Calculated properties

1. ZrTe$_{2}$ (P$\bar{3}$m1), sheet, 2-layer: PBE+D3(BJ) cleaving energy 0.59 J/m²
2. Al$_{3}$InSb$_{3}$N (R3m): PBEsol density of states N(E) averaged over approximately E$_{F}$ ± 0.4 eV 0.306 states/eV per atom, mixing enthalpy with respect to P$\bar{4}$3m In$_{4}$Sb$_{3}$N and P$\bar{4}$3m Al$_{4}$Sb$_{3}$N -8.551 meV atom⁻¹
3. high tridymite (SiO$_{2}$): MACE-MPA-0+D3(BJ) (machine-learned potential) volume 17.2 Å³/atom; vs experiment: volume 15.23 Å³/atom (diffraction)
4. TaWMo$_{4}$P$_{6}$ (Pmm2), neutral P vacancy defect (VP) (site 3 of 4), 24-atom host supercell: PBEsol density of states N(E) averaged over approximately E$_{F}$ ± 0.4 eV 0.522 states/eV per atom
5. Mn$_{3}$AlC (Pm$\bar{3}$m): r2SCAN total magnetic moment per atom 1.86 Bohr magnetons per atom; vs experiment: saturation moment per atom 0.756 μB
6. YScO$_{3}$ (11$\bar{2}$0) surface (P3m1), d$_{slab}$ = 7.1 Å: HSEsol calculated direct band gap 4.451 eV
7. AgCuAl (100) surface (I4mm), d$_{slab}$ = 14.2 Å: PBE+D3(BJ) work function 4.10 eV
8. InAlAsSb (Pmm2), Cd substitutional on Al (CdAl), sublattice concentration 1/8: PBEsol lattice parameter a 4.308 Å, b-axis lattice constant 4.346 Å, length of lattice vector c 6.141 Å, average bond length at the dopant site (4 nearest neighbors) 2.696 Å, ΔV$_{atom}$/V$_{atom}$ 0.874 %
9. CsCl-type MgAu (110) surface, d$_{slab}$ = 20.8 Å: PET-OMAD-S (machine-learned potential) γ$_{surf}$ 0.88 J/m²
10. monoclinic ZrO$_{2}$: HSE06@PBE calculated band-gap energy 5.57 eV; vs experiment: band gap 5.5 eV
11. 4H-Cu (0001) surface, d$_{slab}$ = 10.4 Å: MS2 (remark: doubtful: it includes the strain energy of another functional's geometry) γ$_{surf}$ 1.69 J/m²; vs experiment: Cu (Fm-3m): mean surface energy 1.67 J/m²
12. W$_{2}$Mo (P$\bar{3}$m1), neutral Mo vacancy defect (VMo), 27-atom cell, Mo-rich growth conditions: PET-OMAD-S (machine-learned potential) formation energy 3.33 eV